| Crystal | Space group | System | Theory | Result | measured |
|---|---|---|---|---|---|
| Mn₃GaN | Pm3̄m | - | PBE | volume 11 Å³/atom | volume = 11.85 Å³/atom (diffraction) |
| Ru2Rh | Cmcm | -1% biaxial strain in the (100) plane | rSCAN | calculated bandgap 0.0 eV | - |
| Hf₂CN | Pm | - | SevenNet-l3i5 (machine-learned potential) | volume 12 Å³/atom | - |
| TaRe₂Mo₂P₅ | Amm2 | under 7.5 GPa pressure | LDA | DOS within ~0.2 eV of E_F 0.510 states/eV per atom | - |
| Si₂GeO₆ | C2 | uniaxial [100] strain of +1.5% | PBE0@PBE | calculated minimum direct band gap 7.426 eV | - |
| Pb₃ZrSn₂O₉ | P3̄m1 | at the lattice parameters of Pb₃ZrTi₂O₉ | PBE | avg. NN distance r_NN 2.185 angstrom; mean bond length between the Sn site and its 6 nearest neighbours 2.021 angstrom | - |
| TiCrC₂ | R3̄m | - | PET-OMat-S (machine-learned potential) | modulus of rigidity (Hill average) 164.8 GPa; Hill Young's modulus E_H 399.1 GPa; elastic constant C11 436.5 GPa; elastic constant C12 116.4 GPa; elastic constant C13 132.6 GPa; elastic constant C33 438.0 GPa | - |
| LiAu2PbSn2 | R3m | - | MACE-MPA-0 (machine-learned potential) | elastic constant C44 12.77 GPa | - |
| Tm2Pt6Ni2P | Amm2 | - | PBE | volume 17 Å³/atom | - |
| PtCuAl₅ | Cm | - | SevenNet-l3i5 (machine-learned potential) | modulus of rigidity (Hill average) 30.73 GPa; Hill Young's modulus E_H 84.53 GPa; Poisson's ratio (Voigt–Reuss–Hill average) 0.375; polycrystalline longitudinal sound velocity 5.021 km/s; transverse sound velocity v_t of the polycrystalline aggregate 2.243 km/s; Debye temperature Θ_D from the average sound velocity 303.6 K | - |
| CsRbGeI₆ | F4̄3m | - | PET-OMat-S (machine-learned potential) | volume 45 Å³/atom | - |
| HfZr₂TiS₈ | Pmm2 | - | HSE06 | maximum local spin moment 0.124 μB | - |